Simulation summary

* Ca3PtVO6 in R-3c: PBE+U net magnetic moment 0.00 μB/atom
* NiPS3 (nickel phosphorus trisulfide) in C2/m, (001) biaxial strain, ε = +1%: vdW-DF-cx net magnetic moment 0.00 μB/atom
* perovskite-type GdRh3B, strained +4.5% in shear between [110] and [001]: DFT-LDA net magnetic moment 1.38 μB/atom; vs lab value: unstrained GdRh3B (cubic perovskite, Pm-3m): saturation moment per atom = 1.374 μB (ceramic, 2 K, isothermal magnetisation)
* Ca2ZrFeO6 in Fm-3m, on the lattice of Sr2ZrFeO6: GGA-PBE net magnetic moment 0.20 μB/atom
* MnSiN2 (manganese silicon nitride) in Pna21: GGA-PBEsol net magnetic moment 0.00 μB/atom
* GdIr4B4 in P42/n: PBE+U net magnetic moment 0.79 μB/atom
* CoPd in P-6m2, +1.2% uniaxial deformation along [11-20]: GGA-PBEsol net magnetic moment 1.11 μB/atom; vs lab value: unstrained CoPd (phase not stated): saturation moment per atom = 1.16 μB
* Hf2TiCrN4 in P2/m, +1.5% biaxial strain in the (100) plane: GGA-PBE net magnetic moment 0.14 μB/atom
* Ni2HfTiO6 in R3: GGA-PBE net magnetic moment 0.40 μB/atom
* Co2NiSn in F-43m: GGA-PBEsol net magnetic moment 0.67 μB/atom
* K4MnAuO5 in Cmcm: PBE+U net magnetic moment 0.36 μB/atom
* KNaMnF5 in C2/m: r2SCAN meta-GGA net magnetic moment 0.50 μB/atom
* MnTe (manganese telluride) in R-3m: DFT-LDA net magnetic moment 0.00 μB/atom
* CuAgCr2Ti2S8 in Imm2, +3% uniaxial deformation along [100]: GGA-PBEsol net magnetic moment 0.43 μB/atom
* CdCoF4 in Cmmm: GGA-PBE net magnetic moment 0.50 μB/atom
* Cr4HfVC4 in C2/m: GGA-PBE net magnetic moment 0.07 μB/atom
* Gd2O2Se (gadolinium oxyselenide) in P-3m1, +0.75% uniaxial deformation along [0001]: HSE06 hybrid DFT net magnetic moment 2.80 μB/atom
* VSnS2Se2 in P3m1, -1% biaxial strain in the (0001) plane: PBE+D3(BJ) net magnetic moment 0.17 μB/atom
* LiFeC2O6 in R32: PBE+D2 net magnetic moment 0.50 μB/atom
* VGe3 in Pm-3n, +0.8% uniaxial deformation along [111]: SCAN net magnetic moment 0.50 μB/atom
* ScTiCu2 in P4/mmm: DFT-LDA net magnetic moment 0.11 μB/atom
* SbVSe4 in P-6m2, +2% biaxial strain in the (0001) plane: DFT-LDA net magnetic moment 0.14 μB/atom
* Ca2CdNiO6 in P4/mmm: GGA-PBEsol net magnetic moment 0.17 μB/atom
* SrCaTiMnO6 in Pmmm: r2SCAN meta-GGA net magnetic moment 0.30 μB/atom
* BiVTe4 in P-6m2: DFT-LDA net magnetic moment 0.13 μB/atom
* Fe2PtPd in P4/mmm: WC net magnetic moment 1.66 μB/atom
* SrFePt in Imma: GGA-PBEsol net magnetic moment 0.88 μB/atom
* MnIrGa2 in P4/mmm, +1% uniaxial strain along [100]: optB88-vdW net magnetic moment 0.57 μB/atom
* V2SSe2 in P-3m1, external pressure of 4 GPa: rSCAN net magnetic moment 0.68 μB/atom
* PbNiCl4 in C2/m, -4.5% biaxial strain in the (100) plane, other dimensions held: GGA-PBE net magnetic moment 0.33 μB/atom
* EuCoPdAl9 in P-6m2: GGA-PBEsol net magnetic moment 0.60 μB/atom
* MoV3Se8 in C2/m: rev-vdW-DF2 net magnetic moment 0.37 μB/atom